Task: estimate the DFT-PBEsol result for ordered CsBr$_{0.75}$Cl$_{0.25}$ [Im$\bar{3}$m].
Answer: volume 37.1 Å³ per atom

Q: What does DFT-PBE give for bcc indium metal?
A: The density of states within about 0.2 eV of the Fermi level is 0.454 states/eV per atom, the mean Fermi velocity is 15.39 10⁵ m/s, the elastic constant C11 is 33.41 GPa, the elastic constant C12 is 34.11 GPa and the elastic constant C44 is 9.09 GPa.

Task: estimate the HSE06@PBE result for zirconium(IV) selenide [Pca2$_1$].
Answer: theoretical smallest direct gap 1.759 eV
In experiments on ZrSe2 (P-3m1), the smallest direct gap is 1.61 eV.

Q: What does TPSS give for TiNiSi$_2$ [P4/mmm]?
A: The density of states within about 0.2 eV of the Fermi level is 0.460 states/eV per atom.

Task: estimate the DFT-PBEsol result for TaNbC2 [P4/mmm] (+2% biaxial strain in the (110) plane, other dimensions held).
Answer: density of states within about 0.2 eV of the Fermi level 0.349 states/eV per atom, mean Fermi velocity 8.372 10⁵ m/s, energy relative to the unstrained cell 21.97 meV/atom and mean in-plane stress, positive in tension 15.23 GPa

Task: estimate the DFT-PBEsol result for zinc(II) sulfate [Pnma].
Answer: lattice constant b 6.678 Å, mean distance to the nearest neighbour 1.567 Å, shortest distance from S to its first shell of neighbours 1.474 Å and longest distance from S to its first shell of neighbours 1.516 Å
Measurements on ZnSO4 (Pnma) find a = 8.604, b = 6.746, c = 4.774 Å (diffraction, on the paper's own axes).

Q: What does DFT-PBE give for TiVC [P3m1]?
A: The density of states within about 0.2 eV of the Fermi level is 1.146 states/eV per atom and the mean Fermi velocity is 2.086 10⁵ m/s.

Task: estimate the GFN1-xTB (tight binding) result for ordered Al$_{0.5}$Ga$_{1.5}$O$_3$ [Cm] (+1% (010) biaxial strain).
Answer: energy relative to the unstrained cell 1.682 meV/atom and mean in-plane stress, positive in tension 2.406 GPa

Task: estimate the PBE+D3(BJ) result for InAuBr$_2$ [P3m1].
Answer: density 6.755 g/cm³, mean distance to the nearest neighbour 2.849 Å, lattice constant a 4.025 Å, lattice constant c 16.53 Å and mean distance from the In site to its 7 nearest neighbours 3.325 Å

Q: What does DFT-PBEsol give for Ba$_3$HfTi$_2$O$_9$ [P4/mmm]?
A: The electron effective mass is 0.63 electron masses.

Task: estimate the PET-OMAD-S (machine-learned potential) result for a sheet of iron monoselenide (-2% in-plane biaxial strain).
Answer: energy relative to the unstrained cell 8.951 meV/atom and mean in-plane stress, positive in tension -2.313 N/m

Task: estimate the DFT-PBE result for cubic barium metatitanate (-2.4% [110] uniaxial strain).
Answer: density 6.006 g/cm³, mean distance to the nearest neighbour 2.158 Å, shortest distance from O to its first shell of neighbours 1.993 Å, longest distance from O to its first shell of neighbours 2.030 Å and mean transverse strain 0.578 %
In experiments on unstrained BaTiO3 (cubic, Pm-3m), the density is 6.02 g/cm³.